hexagonal diamond Si by LAK -> volume 20 Å³ per atom [lab value: Si (Fd-3m): volume = 20.02 Å³/atom (diffraction)]
CoRhAs (P-62m) by GGA-PBEsol -> volume 13 Å³ per atom [lab value: CoRhAs (Pnma): volume = 12.99 Å³/atom (diffraction)]
BeLiP (P4/nmm, #129) by GGA-PBE -> volume 13 Å³ per atom [lab value: volume = 13.15 Å³/atom (diffraction)]
Zn2MgO3 (Imm2, #44) by GGA-PBEsol -> volume 12 Å³ per atom
ordered Hf0.25Ti0.75Si (P2_1/m, #11), P21/m order with 40% unlike pairs by GGA-PBE -> volume 16 Å³ per atom
BiZnCa4 (P4mm, #99) by r²SCAN -> volume 32 Å³ per atom
macedonite (TiPbO3) by PET-MAD-S 1.6 (machine-learned potential) -> volume 13 Å³ per atom [lab value: volume = 12.62 Å³/atom (298 K, diffraction)]
AlCuTe2 (P3m1, #156), -3% biaxial strain in the (0001) plane by LAK -> volume 28 Å³ per atom
BaNiO3-type ZrBaSe3 by GGA-PBEsol -> volume 27 Å³ per atom
PbSiGe2 (P3m1, #156) by GGA-PBE -> volume 27 Å³ per atom
MnPSe3 (R-3, #148) by rev-vdW-DF2 -> volume 23 Å³ per atom
CdSn5O6 (Cm) by GGA-PBE -> volume 18 Å³ per atom
ordered Ge0.25Si0.75O2 (P2/m, #10), -2.4% uniaxial strain along [100] by rigid-ion Morse (force field) -> volume 9 Å³ per atom
Sn2Mn5ScC2 (I4/mmm, #139) by MACE-MPA-0 (machine-learned potential) -> volume 13 Å³ per atom
AuNaBr2 (R-3m, #166), at 0.5 GPa by r²SCAN -> volume 25 Å³ per atom
1T-NbSe2 (P-3m1), -1.5% biaxial strain in the (0001) plane by GFN1-xTB (tight binding) -> volume 17 Å³ per atom [lab value: unstrained NbSe2 (P-6m2): volume = 22.24 Å³/atom (diffraction)]